Computed values

At the rev-vdW-DF2 level, GeO$_{4}$Si in P$\bar{4}$m2, #115 (on the lattice of TiGeO4) shows an average distance from each atom to its closest neighbor of 1.811 Å and a Si-site bond length averaged over the 4 nearest neighbours of 1.784 Å.
According to DFT (LDA), Pt6Li6Zn2SnGe in Fmm2 has a heat of formation of -0.49 eV/atom.
According to DFT-PBE, N$_{3}$Nb$_{2}$Ta in Immm, #71 has an average DOS within approximately ±0.2 eV of the Fermi level of 0.464 states/eV per atom.
At the SevenNet-0 (machine-learned potential) level, Hf$_{7}$Sr in Pmm2, #25 (+1.5% biaxial strain in the (001) plane) (remark: doubtful: it relaxed to a cell whose proportions differ from the given one's by over 8%) shows a V/N of 24.9 Å^3/atom.
According to DFT-PBEsol, C$_{3}$GeSi$_{4}$ in Cm, #8 (-3% uniaxial strain along [100]) has a unit-cell parameter a of 11.95 Å, a lattice parameter b of 3.214 Å, a cell parameter along the c axis of 5.746 Å, a density ρ of 3.704 g/cm3, an average distance from each atom to its closest neighbor of 1.944 Å and a d$_{min}$(Si–first shell) of 1.872 Å.
According to DFT-PBE, AlLa$_{2}$LuO$_{6}$ in R3, #146 has a conduction-band effective mass of 0.62 m_e.
According to GW (G0W0@PBE), SnGeSe2 in Pmn21 has a calculated bandgap energy of 0.70 eV.
At the PET-OMat-S (machine-learned potential) level, Fe$_{2}$Mn in Fmmm, #69 shows a heat of formation of 0.05 eV/atom.
At the PET-OMat-S (machine-learned potential) level, DyAl in Pm-3m shows a V/N of 23.2 Å^3/atom.
According to PBE+D3(BJ), AuAlBr4 in R-3m has a heat of formation of -0.50 eV/atom.
At the HSE06@PBE level, MgN$_{2}$Si in P3m1, #156 (at 12 GPa) shows a calculated smallest direct gap of 3.426 eV. In the lab, MgN2Si (Pna21) shows a smallest direct gap of 6.35 eV (film, optical transmittance).
According to DFT-r2SCAN, tetragonal O$_{3}$PbTi in P4mm, #99 (remark: doubtful: it includes the strain energy of another functional's geometry) has a total energy with respect to the Pm$\bar{3}$m structure of -20.34 meV atom⁻¹.
At the DFT (LDA) level, an ultrathin sheet of AgBiCl$_{4}$ (+4% uniaxial strain along a shortest lattice vector) (remark: doubtful) shows a hole effective mass m$_{h}$* harmonically averaged over directions of 1.292 m_e.
According to DFT-PBE, CdO$_{4}$Sc$_{2}$ in Fd$\bar{3}$m, #227 has a calculated bandgap energy of 2.93 eV.
According to DFT-PBEsol, AlBrPRb in Cc, #9 has a density ρ of 2.974 g/cm3, an average distance from each atom to its closest neighbor of 2.649 Å, a unit-cell parameter a of 7.604 Å, a lattice parameter b of 12.05 Å, a cell parameter along the c axis of 5.896 Å and an angle between the a and c axes of the conventional cell of 112.6 deg.
According to rev-vdW-DF2, MoO$_{4}$W in P$\bar{6}$m2, #187 (at 4 GPa) has a unit-cell parameter a of 2.812 Å, a cell parameter along the c axis of 9.571 Å, a density ρ of 8.708 g/cm3, an average distance from each atom to its closest neighbor of 2.037 Å and an O-site bond length averaged over the 3 nearest neighbours of 2.037 Å.
According to DFT-PBEsol, InAlN2 in P3m1 (at 1.5 GPa) (remark: without LO-TO splitting) has a highest phonon wavenumber at q = 0 (without LO–TO splitting) of 716 cm^-1.
At the PET-OMat-S+D3(BJ) (machine-learned potential) level, Hf$_{3}$S$_{5}$Se$_{3}$Zr in Cm, #8 (+1% biaxial strain in the (100) plane) shows a V/N of 23.1 Å^3/atom.
According to PW91, Sr2ZrNbO6 in P4/mmm has an average DOS within approximately ±0.2 eV of the Fermi level of 0.211 states/eV per atom.
According to DFT-PBE, Cd$_{5}$S$_{3}$Se$_{2}$ in Cm, #8 (-1.5% biaxial strain in the (001) plane) has a unit-cell parameter a of 13.94 Å, a lattice parameter b of 4.202 Å, a cell parameter along the c axis of 10.49 Å, a density ρ of 5.001 g/cm3, an average distance from each atom to its closest neighbor of 2.579 Å and a d$_{min}$(Cd–first shell) of 2.553 Å.
According to MACE-MPA-0 (machine-learned potential), Bi$_{2}$P$_{2}$Zn$_{4}$Zr in P4/mmm, #123 has a V/N of 23.3 Å^3/atom.
At the CHGNet 0.3.0 (machine-learned potential) level, TiV2NbO8 in Immm shows a V/N of 11.0 Å^3/atom.
According to DFT-PBEsol, InN$_{4}$Sc$_{3}$ in R$\bar{3}$m, #166 has a bulk elastic modulus of 205 GPa.
According to DFT (LDA), B$_{2}$La$_{3}$N$_{3}$Ni$_{2}$ in I4/mmm, #139 (+1.2% biaxial strain in the (001) plane) has an average DOS within approximately ±0.2 eV of the Fermi level of 0.352 states/eV per atom, a strain energy E$_{s}$ of 3.276 meV atom⁻¹ and an average in-plane stress (tensile positive) of 3.307 GPa.